{"compound": "ZrO₂ (zirconia)", "space_group": "P4₂/nmc", "system": "-2.4% equibiaxial strain in (001)", "method": "HSE06@PBE", "calculated energy gap [eV]": 6.22, "experiment": "unstrained ZrO2 (tetragonal, P42/nmc): band gap 5.78 eV (direct)"}
{"compound": "ZrS₂ (zirconium disulfide)", "system": "two-dimensional (2D) nanosheet", "method": "HSE", "calculated energy gap [eV]": 2.02}
{"compound": "beta-platinum dioxide", "space_group": "Pnnm", "method": "GW (G0W0 from PBEsol)", "calculated energy gap [eV]": 1.06, "experiment": "PtO2 (P-3m1): band gap 1.8 eV (nanostructure, quoted from Jin et al.)"}
{"compound": "NiRuGe₄", "space_group": "R3̄m", "method": "WC", "calculated energy gap [eV]": 0.00}
{"compound": "rocksalt magnesium oxide", "system": "-2.4% equibiaxial strain in (001)", "method": "HSE06@PBE", "calculated energy gap [eV]": 6.49, "experiment": "unstrained MgO (rock-salt, Fm-3m): band gap 7.8 eV (approximate)"}
{"compound": "ordered AlAs₀.₅Sb₀.₅", "space_group": "R3m", "method": "HSE", "calculated energy gap [eV]": 1.20}
{"compound": "LiSi₂", "space_group": "P3̄m1", "method": "rSCAN", "calculated energy gap [eV]": 0.00}
{"compound": "Hg2Ge2N3Cl3", "space_group": "R3", "method": "HSE06@PBE", "calculated energy gap [eV]": 1.28}
{"compound": "AlIn₂As₃", "space_group": "Cm", "system": "ordered Cm structure", "method": "HSE06@PBE", "calculated energy gap [eV]": 0.68}
{"compound": "ordered Ge₀.₃₇₅Si₀.₆₂₅", "space_group": "Amm2", "system": "uniaxially strained by -2.4% along [010], zero transverse strain", "method": "r²SCAN", "calculated energy gap [eV]": 0.47}
{"compound": "ordered TiCoGe₀.₅Si₀.₅", "space_group": "P6̄", "method": "GGA-PBEsol", "calculated energy gap [eV]": 0.00}
{"compound": "Ti₃Sr₂BaO₉", "space_group": "P3̄m1", "system": "(112̄0) biaxial strain, ε∥ = +2%, ε⊥ = 0", "method": "HSE", "calculated energy gap [eV]": 3.17}
{"compound": "ReTiS₂Te₂", "space_group": "P3m1", "method": "MS2", "calculated energy gap [eV]": 0.00}
{"compound": "AlPtW₆", "space_group": "Pm3̄", "method": "LAK", "calculated energy gap [eV]": 0.00}
{"compound": "AlGa₂As₃", "space_group": "I4̄m2", "method": "GW (G0W0 from PBEsol)", "calculated energy gap [eV]": 1.69}
{"compound": "ZrSe₂ (zirconium diselenide)", "system": "two-dimensional (2D) nanosheet", "method": "GGA-PBE", "calculated energy gap [eV]": 0.38}
{"compound": "S", "space_group": "P3121", "method": "LAK", "remark": "doubtful: it relaxed to a cell whose proportions differ from the given one's by over 8%", "calculated energy gap [eV]": 2.53, "experiment": "S (native sulfur, Fddd): band gap 2.6 eV (approximate)"}
{"compound": "W₄TaHf", "space_group": "F4̄3m", "method": "GGA-PBEsol", "calculated energy gap [eV]": 0.00}
{"compound": "Ga₃PAs₂", "space_group": "P3m1", "system": "+0.75% equibiaxial strain in (0001)", "method": "HSE06@PBE", "remark": "doubtful: the k-mesh, or the interpolation on it, may be too coarse", "calculated energy gap [eV]": 1.19}
{"compound": "LiCaIn2", "space_group": "F-43m", "method": "GGA-PBEsol", "calculated energy gap [eV]": 0.00}
{"compound": "NbTi₂Zr₂N₅", "space_group": "Immm", "system": "+1.5% equibiaxial strain in (100)", "method": "r²SCAN", "calculated energy gap [eV]": 0.00}
{"compound": "ordered Hf₀.₅Ti₀.₅NbC₂", "space_group": "R3m", "method": "LAK", "calculated energy gap [eV]": 0.00}
{"compound": "SiO₂ (silica)", "space_group": "P3₁21", "system": "+1.2% equibiaxial strain in (0001)", "method": "r²SCAN", "calculated energy gap [eV]": 6.52, "experiment": "unstrained SiO2 (quartz, P3121): band gap 9.0 eV (approximate)"}
{"compound": "ordered ZnSe₀.₅Te₀.₅", "space_group": "P2", "method": "HSE06@PBE", "calculated energy gap [eV]": 1.29, "experiment": "ZnSe0.5Te0.5 (alloy, F-43m): band gap 2.3 eV"}
{"compound": "ordered Mg₀.₅Zn₀.₅O", "space_group": "P4/mmm", "system": "uniaxial [100] strain of +1%", "method": "LDA (VWN)", "calculated energy gap [eV]": 1.73, "experiment": "Mg0.5Zn0.5O (alloy): band gap 4.5 eV (film, metastable solid solution)"}
{"compound": "rutile molybdenum dioxide", "system": "initial structure: rutile", "method": "HSE", "calculated energy gap [eV]": 0.00}
{"compound": "Ga2Al2As3Bi", "space_group": "Pm", "system": "+3% biaxial strain in the (001) plane, other dimensions held", "method": "HSEsol", "remark": "doubtful: the step to a band edge, which was taken from another method's bands, may not hold here", "calculated energy gap [eV]": 0.00}
{"compound": "zircon-type yttrium phosphate", "method": "HSE", "calculated energy gap [eV]": 7.96, "experiment": "optical gap 8.55 eV (powder, 7 K, exciton peak in VUV luminescence excitation spectrum)"}
{"compound": "ordered In₀.₂₅Ga₀.₇₅Se", "space_group": "Cm", "system": "-0.8% equibiaxial strain in (100)", "method": "HSE06@PBE", "calculated energy gap [eV]": 1.61}
{"compound": "CdSnO2", "space_group": "P21/m", "method": "HSE06@PBE", "calculated energy gap [eV]": 1.07}
{"compound": "GeSiCSn", "space_group": "P3m1", "system": "-2.4% uniaxial strain along [11-20]", "method": "GGA-PBE", "calculated energy gap [eV]": 0.00}
{"compound": "2H-silicon carbide", "system": "uniaxial [0001] strain of -1%", "method": "GW (G0W0 from PBE)", "calculated energy gap [eV]": 3.19, "experiment": "unstrained SiC (2H, P63mc): band gap 3.3 eV (298 K, indirect, approximate)"}